{"formula": "antifluorite Rb2O", "sg": "Fm-3m", "xc": "an optimally tuned hybrid (PBE-based, with a spin-orbit correction)", "calculated E_g^dir − E_g (optimally tuned hybrid) [eV]": 0.67}
{"formula": "Nb4O5I10 (001) surface", "sg": "C2", "case": "against: water", "xc": "HSE06, with the vacuum from r2SCAN+rVV10", "ionization energy (HSE06) [eV]": 6.16, "E_vac − E_C (HSE06) [eV]": 4.75}
{"formula": "Li2C12ICl", "sg": "P3", "xc": "r²SCAN", "calculated band gap [eV]": 0.14}
{"formula": "CsSc2Au2", "sg": "I4/mmm", "xc": "GGA-PBE", "magnetization M [μ_B/atom]": 0.00}
{"formula": "AcNiSn", "sg": "Pnma", "case": "nonmagnetic calculation", "xc": "r²SCAN", "bulk modulus B_0 [GPa]": 64}
{"formula": "Cs2TeI5Br", "sg": "I4mm", "xc": "r2SCAN+rVV10", "volume per atom [Å³/atom]": 43.0}
{"formula": "TlMgPS4", "sg": "I-4", "xc": "HSE", "calculated E_g^dir [eV]": 3.06}
{"formula": "Mn3N4", "sg": "Fd-3m", "xc": "r²SCAN", "volume per atom [Å³/atom]": 9.8}
{"formula": "CuBS2", "sg": "I-42d", "xc": "HSEsol", "calculated E_g^dir [eV]": 2.64, "D_calc [g cm⁻³]": 4.17, "energy above the lowest-energy combination of other phases [meV atom⁻¹]": -86, "experiment": "band gap 3.61 eV (powder, UV-Vis diffuse reflectance)"}
{"formula": "MgSeO3", "sg": "R-3", "xc": "vdW-DF3-opt2", "D_calc [g cm⁻³]": 3.86, "energy above the lowest-energy combination of other phases [meV atom⁻¹]": 24}
{"formula": "Ag2SnTe3", "sg": "Imm2", "xc": "HSE", "E_form [eV/atom]": -0.22}
{"formula": "Th4OsAs3", "sg": "P4/nmm", "xc": "r²SCAN", "E_form [eV/atom]": -1.25}